DFT results

HoAs (space group Fm-3m), -3% biaxial strain in the (110) plane by GGA-PBEsol (remark: not the ground state) → volume per atom 22.5 Å3/atom [experiment: unstrained HoAs (Fm-3m): volume 24.02 Å³/atom (diffraction)]
HfZrCN (space group Cm), +1.6% uniaxial strain along [100] by PET-OMAD-S (machine-learned potential) → volume per atom 12.1 Å3/atom
Ti8CN3 (space group P2/m), at 6 GPa by GFN1-xTB (tight binding) (remark: doubtful: it relaxed to a cell whose proportions differ from the given one's by over 8%) → volume per atom 12.0 Å3/atom
orthorhombic W3Ge2Si4 (space group Fmm2), +1.6% biaxial strain in the (010) plane by PET-MAD-S 1.6 (machine-learned potential) → volume per atom 14.3 Å3/atom
Cs2Li2SiO4 (space group P-1) by PET-OMat-S+D3(BJ) (machine-learned potential) → volume per atom 15.9 Å3/atom
orthorhombic sodium magnesium fluoride (space group Cmcm), started as Cmc21 by GGA-PBEsol → volume per atom 11.1 Å3/atom [experiment: NaMgF3 (Pnma): volume 11.28 Å³/atom (diffraction)]
rhombohedral ordered In0.5Al0.5P0.5Sb0.5 (space group R3m), +2% uniaxial strain along [11-20] by GGA-PBEsol → volume per atom 27.3 Å3/atom
alpha-cesium lead iodide (space group Pm-3m) by GGA-PBEsol → volume per atom 49.1 Å3/atom [experiment: CsPbI3 (Pnma): volume 44.39 Å³/atom (293 K, diffraction)]
cubic TiMo (space group Pm-3m) by EAM (force field) → volume per atom 16.4 Å3/atom
orthorhombic ordered Sn0.25Ge0.5Si0.25O2 (space group Immm), +3% uniaxial strain along [001] by rigid-ion Morse (force field) → volume per atom 10.0 Å3/atom
ZrTaC2 (space group R-3m) by r2SCAN+SOC → volume per atom 12.0 Å3/atom
trigonal CeOTe (space group P3m1), -0.8% biaxial strain in the (11-20) plane by PET-OMat-S (machine-learned potential) → volume per atom 25.1 Å3/atom